Simulation summary

Compound	Space group	Case	Method	V/N [Å³ per atom]	expt.
SnPt5Mg	P4/mmm, #123	-	HISS	17	-
ordered Mg0.25Zn0.75S	P3m1, #156	-	PET-OMat-S (machine-learned potential)	21	-
NaMg2Zn2Bi3	R-3m	-	PET-MAD-S 1.6 (machine-learned potential)	28	-
ZrNa2SeO6	R-3, #148	+1% biaxial strain in the (0001) plane	PBEsol	11	-
SrCaAu2Ga2	P-3m1	-2% uniaxial strain along [0001]	PBEsol	22	-
In7Cu4Co	Cmm2, #35	-	r²SCAN	19	-
CrW2Se4Te2	P3m1, #156	-	r2SCAN+rVV10	22	-
hexagonal WC	P-6m2	-1.2% uniaxial strain along [1-100]	PET-MAD-S 1.6 (machine-learned potential)	10	unstrained WC (P-6m2): volume 10.32 Å³/atom (diffraction)